First-principles data

Compound, Symmetry, Case, Theory, Cell volume per atom [Å³/atom], measured
AlPO₄, P-1, no spin, r2SCAN+rVV10, 13.8, AlPO4 (P3121): volume = 12.89 Å³/atom (diffraction)
KSr₂Nb₃Ru₈Sn₅, P4/mmm, -, r²SCAN, 22.1, -